Computed values

revTPSS predicts that ZnO (+1.5% equibiaxial strain in (0001)) has a computed band gap of 0.7 eV. In the lab, unstrained ZnO (adamantine, P63mc) shows a band gap of 3.3 eV (300 K).
GLLB-SC gives hexagonal BN [No. 187] (shear strain of +1.5% between the [1-100] and [0001] directions) a computed band gap of 7.2 eV. In the lab, unstrained BN (P-6m2) shows an optical gap of 6.04 eV (deep-UV cryogenic micro-photoluminescence of the exciton).
PBE0@PBE predicts that a 2D sheet of GaN has a computed band gap of 4.1 eV.
revTPSS predicts that monoclinic Sb2STe2 [No. 8] (external pressure of 3 GPa) (remark: doubtful: the gap is so narrow that the bands may be crossed or inverted) has a computed band gap of 0.1 eV.